Task: estimate the HSE12s result for intermetallic TaWV4 (space group No. 65) (remark: doubtful: it relaxed to a cell whose proportions differ from the given one's by over 8%).
Answer: density of states within about 0.2 eV of the Fermi level 0.883 states/eV per atom

Q: What does HSE06 hybrid DFT give for Rb3YCl6 (space group R-3)?
A: The computed band gap is 6.45 eV.

Q: What does WC give for ordered Na0.5Li0.5BeAs (space group No. 164)?
A: The electron effective mass is 0.38 electron masses.

Task: estimate the r2SCAN meta-GGA result for chalcopyrite CuAlS2 (space group No. 122) (+1% axial strain in the [001] direction).
Answer: lattice constant a 5.274 Å, lattice constant c 10.58 Å, density 3.489 g/cm³, mean distance to the nearest neighbour 2.276 Å, shortest distance from Cu to its first shell of neighbours 2.307 Å and longest distance from Cu to its first shell of neighbours 2.307 Å
As measured, unstrained CuAlS2 (I-42d) has a = 5.323 Å. As measured, unstrained CuAlS2 (chalcopyrite, I-42d) has a density of 3.47 g/cm³.

Task: estimate the DFT-LDA result for KAgNaIrH6 (space group F-43m).
Answer: volume 10.4 Å³ per atom

Task: estimate the r2SCAN meta-GGA result for ordered Mg0.5Hg0.5Te (space group No. 156) (at a pressure of 1 GPa).
Answer: change in volume -2.410 %

Task: estimate the LAK result for intermetallic Ba2NiPt2 (space group No. 164) (remark: doubtful: it includes the strain energy of another functional's geometry).
Answer: formation energy -0.50 eV per atom

Q: What does HSE06 hybrid DFT give for YNbP2 (space group R-3m) (on the lattice of YHfP2)?
A: The density of states within about 0.2 eV of the Fermi level is 0.322 states/eV per atom and the mean Fermi velocity is 4.871 10⁵ m/s.